{"compound": "TbNiAl", "space_group": "#189", "method": "r2SCAN meta-GGA", "formation energy [eV per atom]": -0.61}
{"compound": "Ba2NiSi3 (33-61) surface", "space_group": "#189", "system": "without spin polarization", "method": "r2SCAN meta-GGA", "surface energy [J/m²]": 0.84}
{"compound": "Ca6MoO8", "space_group": "#225", "method": "r2SCAN+U", "energy of a vacancy of O in a face [eV]": 5.35}
{"compound": "Pd7Cu", "space_group": "Fm-3m", "method": "GGA-PBEsol", "volume [Å³ per atom]": 14.2}
{"compound": "trigonal BaSi2", "space_group": "P-3m1", "method": "r2SCAN meta-GGA", "net magnetic moment [μB per atom]": 0.00}
{"compound": "Zr5As2Te4 (101) surface", "space_group": "#12", "method": "r2SCAN+D4", "work function [eV]": 3.96}
{"compound": "KCuHfS3", "space_group": "Cmcm", "system": "(010) surface", "method": "r2SCAN+rVV10", "remark": "about 2.1 eV more on a face of like energy", "semilocal electron affinity [eV]": 1.31, "semilocal ionisation energy [eV]": 2.26}
{"compound": "Ca2MnF6", "space_group": "#164", "method": "r2SCAN+U, Reuss's bound at 300 K", "Reuss bulk modulus at 300 K by r2SCAN+U [GPa]": 87.5}
{"compound": "Hf2Ti3Ge4 (111) surface", "space_group": "#62", "method": "r2SCAN meta-GGA", "surface energy [J/m²]": 1.99}
{"compound": "PaGe3", "space_group": "#221", "method": "r2SCAN+rVV10", "formation energy [eV per atom]": -0.44}
{"compound": "AuInO2", "space_group": "#166", "method": "r2SCAN meta-GGA", "computed band gap [eV]": 0.29}
{"compound": "MgSiTeO6", "space_group": "#163", "method": "HSE06 hybrid DFT", "net magnetic moment [μB per atom]": 0.00}
{"compound": "Pb3Mo15Se19", "space_group": "#11", "method": "r2SCAN meta-GGA", "bulk modulus [GPa]": 40}
{"compound": "Sr4Ti3IrO12", "space_group": "#83", "method": "HSE06 hybrid DFT", "formation energy [eV per atom]": -2.88}
{"compound": "half-Heusler lithium zinc nitride", "experimental value": "formation enthalpy = -137 kJ/mol (powder, high-temperature oxide melt drop solution calorimetry)", "method": "r2SCANh", "formation energy [eV per atom]": -0.40}
{"compound": "Ca2MoO5", "space_group": "#5", "method": "r2SCAN meta-GGA", "volume [Å³ per atom]": 15.0}